First-principles data

TiSnPb2O6 in P4/mmm
functional: HSE06
calculated band gap: 3.39 eV

Ga3Co in P4_2/mnm
functional: PBEsol
volume: 15.3 Å³/atom
experiment: volume = 15.64 Å³/atom (diffraction)

ZrGeSi2O8 in P3, at 4 GPa
functional: PBE
electron effective mass: 0.68 m_e

ordered Mg0.4Cd0.2Zn0.4S in R3m
functional: MACE-MPA-0 (machine-learned potential)
formation energy: -1.00 eV/atom

AlB2-type scandium diboride
functional: PBE
density of states within about 0.2 eV of the Fermi level: 0.311 states/eV per atom
mean Fermi velocity: 5.972 10⁵ m/s

ordered W0.25Mo0.75 in Cmmm, -3% [010] uniaxial strain
functional: PBEsol
volume: 15.3 Å³/atom

AlGaNP in Pmm2, -0.75% [100] uniaxial strain
functional: PBE
remark: doubtful
density of states within about 0.2 eV of the Fermi level: 0.047 states/eV per atom

AgCsO in I4/mmm, (001) biaxial strain, ε = -1%
functional: PBE
remark: without LO-TO splitting
highest zone-center phonon: 469 cm-1

ordered Zr0.5Ti0.5Cl4 in P2, (001) biaxial strain, ε = +0.5%
functional: r²SCAN+D3(BJ)
energy relative to the unstrained cell: -0.037 meV/atom
mean in-plane stress, positive in tension: 0.208 GPa

ordered BiSbS1.5Se1.5 in R3m, 1 GPa
functional: optB88-vdW
volume: 26.9 Å³/atom

ordered Ga0.5Al0.5N in Pmc2_1
functional: PBE
hole mass (harmonic mean over directions): 0.594 m_e

Sr3HfTi2O9 in P-3m1, +1.5% biaxial strain in the (0001) plane
functional: PBEsol
lowest optical phonon at the zone centre (negative if imaginary): -39.64 cm⁻¹
mean electronic relative permittivity: 5.606
long-wavelength refractive index (mean over directions): 2.368
birefringence (extraordinary less ordinary index): -0.028

WTaS3Te in P3m1
functional: r²SCAN+D3(BJ)-ATM
formation energy: -0.88 eV/atom

ordered Sn0.1Si0.4Ge0.5 in I-4
functional: PBEsol
calculated smallest direct gap: 1.096 eV

alpha-lithium nitride, (10-10) biaxial strain, ε = +1.5%
functional: r2SCAN
calculated smallest direct gap: 1.536 eV

RuBiO3 in R3c, ε_biax = +3% in the (0001) plane, all other strains zero
functional: PBE
calculated band gap: 0.00 eV

Fe3Mn3Ge2 in P-6m2, -4.5% [0001] uniaxial strain
functional: PBEsol
volume: 11.3 Å³/atom

Al2In2N3As in Cm, +1.2% [010] uniaxial strain
functional: PBEsol
volume: 15.4 Å³/atom

RuCoGa2 in P4/mmm
functional: PBEsol
density of states at the Fermi level: 0.483 states/eV per atom
mean Fermi velocity: 4.213 10⁵ m/s

Fe6ZrGe6 in P6/mmm
functional: LDA
density of states within about 0.4 eV of the Fermi level: 0.994 states/eV per atom
spin polarisation near the Fermi level: -27.56 %
largest spin moment on one atom: 1.751 μB
experiment: ordered moment = 1.96 μB (for Fe, 2 K, powder neutron diffraction)

ordered Hf0.4Ti0.6N in R-3m, ε_biax = +2% in the (0001) plane, all other strains zero
functional: PBE
mean distance to the nearest neighbour: 2.208 Å
shortest distance from N to its first shell of neighbours: 2.160 Å
longest distance from N to its first shell of neighbours: 2.245 Å

ordered Ni2Ge0.5Si0.5 in P-6m2
functional: PBEsol
density of states within about 0.2 eV of the Fermi level: 0.566 states/eV per atom

AlB2N3 in Imm2, +0.75% shear strain between [010] and [001]
functional: MACE-MPA-0 (machine-learned potential)
energy relative to the unstrained cell: 0.298 meV/atom
shear stress: 1.738 GPa

ZnSnCd2O4 in Pmm2
functional: PBE+D3(BJ)
hole mass (harmonic mean over directions): 4.059 m_e

Cr2YRbO6 in P4/mmm
functional: PET-OMat-S (machine-learned potential)
elastic constant C44: 86.55 GPa

Au4PbGeP4 in Amm2
functional: PBEsol
remark: doubtful: it includes the strain energy of another functional's geometry
formation energy: -0.07 eV/atom

rhodium(III) oxide in R-3c, (0001) biaxial strain, ε = +1%
functional: PBE
lattice constant a: 5.227 Å
lattice constant c: 13.85 Å
density: 7.714 g/cm³
mean distance to the nearest neighbour: 2.058 Å
shortest distance from O to its first shell of neighbours: 2.058 Å
longest distance from O to its first shell of neighbours: 2.087 Å
experiment: unstrained Rh2O3 (D5_1 type (corundum), R-3c): a = 5.11, c = 13.83 Å; unstrained Rh2O3 (rhombohedral, R-3c): density = 8.2 g/cm³

tantalum nitride in P6_3/mmc
functional: r2SCAN
density: 14.99 g/cm³
mean distance to the nearest neighbour: 2.235 Å
lattice constant a: 2.906 Å
lattice constant c: 5.902 Å
mean distance from the Ta site to its 6 nearest neighbours: 2.235 Å
experiment: a = 3.048, c = 4.918 Å (diffraction); TaN (ε, hexagonal, P-62m): density = 14.3 g/cm³

PdAu4Ag in P-6m2
functional: PET-OMat-S (machine-learned potential)
volume: 17.8 Å³/atom

β-cobalt
functional: PBE
volume: 10.8 Å³/atom
experiment: volume = 11.17 Å³/atom (diffraction)

ordered Ta0.25Nb0.75N in Pmm2, -1.5% [010] uniaxial strain
functional: SCAN
remark: doubtful
electron effective mass: 0.48 m_e

WCdCu2O4 in I4mm, 16 GPa
functional: PET-MAD-S 1.6 (machine-learned potential)
volume: 11.3 Å³/atom